| Compound | Space group | System | expt. | Functional | Remark | Result |
|---|---|---|---|---|---|---|
| Zr2W2N3 | C2/m | +1.6% uniaxial strain along [100] | - | MVS | - | density of states within about 0.2 eV of the Fermi energy 0.233 states/eV per atom |
| Ta3Mo5 | Imm2 | - | - | PBEsol | - | density of states within about 0.2 eV of the Fermi energy 0.487 states/eV per atom |
| Ga5N2PAs2 | Imm2 | - | - | r2SCAN | - | density of states within about 0.2 eV of the Fermi energy 0.011 states/eV per atom |
| Mg3Y4Co2 | P2/m | +1.5% uniaxial strain along [100], other dimensions held | - | r2SCAN | - | density of states within about 0.2 eV of the Fermi energy 0.779 states/eV per atom; strain energy 0.956 meV atom⁻¹; uniaxial tensile stress (negative in compression) 0.918 GPa |
| V3Mo2Cr4 | P-3m1 | - | - | r2SCAN | - | density of states within about 0.2 eV of the Fermi energy 0.531 states/eV per atom |
| YRuPd | Imma | - | - | optB88-vdW | - | density of states within about 0.2 eV of the Fermi energy 0.718 states/eV per atom |
| Cu2Cd3Sn | Cmmm | - | - | r2SCAN | - | density of states within about 0.2 eV of the Fermi energy 0.322 states/eV per atom |
| TaCo2Al | Fm-3m | - | ordered moment 0.75 μB (for Co) | PBEsol | - | density of states within about 0.2 eV of the Fermi energy 0.472 states/eV per atom; mean Fermi velocity ⟨v_F⟩ 2.834 10⁵ m/s; spin polarisation in the vicinity of the Fermi level 10.21 %; largest atomic spin magnetic moment 0.962 μ_B |
| Ta6C3N | R3 | - | - | r2SCAN-L | - | density of states within about 0.2 eV of the Fermi energy 0.453 states/eV per atom |
| MgSnSe2 | P-6m2 | on the lattice of MgZnSe2 | - | WC | - | density of states within about 0.2 eV of the Fermi energy 0.078 states/eV per atom |
| Ta2Mo4C3 | C2/m | C2/m order with 50% unlike pairs | - | PBEsol | - | density of states within about 0.2 eV of the Fermi energy 0.418 states/eV per atom |
| delafossite PtCoO2 | - | -1.5% uniaxial strain along [0001] | - | WC | - | density of states within about 0.2 eV of the Fermi energy 0.140 states/eV per atom |
| elemental phosphorus | R-3m | - | - | HSE03 | - | density of states within about 0.2 eV of the Fermi energy 0.110 states/eV per atom |
| MnFePtNi | P4mm | at 6 GPa | - | PBEsol | not the ground state | density of states within about 0.2 eV of the Fermi energy 1.289 states/eV per atom; mean Fermi velocity ⟨v_F⟩ 2.161 10⁵ m/s; spin polarisation in the vicinity of the Fermi level -64.47 %; largest atomic spin magnetic moment 3.390 μ_B |
| Ta5Ag3 | C2/m | +1.6% biaxial strain in the (010) plane, other dimensions held | - | TPSS | - | density of states within about 0.2 eV of the Fermi energy 0.877 states/eV per atom |
| BaEuAg2Cu2Ge4 | C222 | +2% uniaxial strain along [001], other dimensions held | - | PBEsol | doubtful | density of states within about 0.2 eV of the Fermi energy 0.731 states/eV per atom |
| CoPdNi2Si4 | Pm | +3% biaxial strain in the (001) plane | - | MS-B86bl | - | density of states within about 0.2 eV of the Fermi energy 0.279 states/eV per atom; strain energy 20.14 meV atom⁻¹; mean in-plane stress (negative in compression) 8.207 GPa |
| Sc5FeAg4 | P4/mmm | - | - | WC | - | density of states within about 0.2 eV of the Fermi energy 0.881 states/eV per atom |
| LaReIn5 | P4/mmm | - | - | r2SCAN+SOC | - | density of states within about 0.2 eV of the Fermi energy 0.473 states/eV per atom |
| quaternary Heusler CrFeCoGe | F-43m | +1.6% biaxial strain in the (001) plane | - | PBEsol | - | density of states within about 0.2 eV of the Fermi energy 0.754 states/eV per atom; mean Fermi velocity ⟨v_F⟩ 1.354 10⁵ m/s; spin polarisation in the vicinity of the Fermi level 97.91 %; largest atomic spin magnetic moment 1.697 μ_B; spin-orbit-induced magnetic anisotropy energy (positive for an easy axis) -0.028 meV atom⁻¹; K_u -0.394 MJ/m³ |
| RhCo7 | P-6m2 | - | - | HSE06 | - | density of states within about 0.2 eV of the Fermi energy 0.352 states/eV per atom; spin polarisation in the vicinity of the Fermi level -47.06 %; largest atomic spin magnetic moment 2.153 μ_B |
| B1 cadmium monoxide | - | +1.6% biaxial strain in the (001) plane, other dimensions held | - | optB88-vdW | - | density of states within about 0.2 eV of the Fermi energy 0.237 states/eV per atom; mean Fermi velocity ⟨v_F⟩ 2.136 10⁵ m/s |
| LaN2 | Fm-3m | - | - | LDA | - | density of states within about 0.2 eV of the Fermi energy 1.422 states/eV per atom; mean Fermi velocity ⟨v_F⟩ 2.967 10⁵ m/s |
| Ti3Se | Cmcm | - | - | PBEsol | - | density of states within about 0.2 eV of the Fermi energy 0.792 states/eV per atom; polycrystalline shear modulus in the Voigt-Reuss-Hill approximation 64.37 GPa; E_Hill 167.3 GPa; ν_H 0.299; longitudinal sound velocity v_l (polycrystalline) 6.200 km s⁻¹; polycrystalline transverse sound velocity 3.318 km s⁻¹ |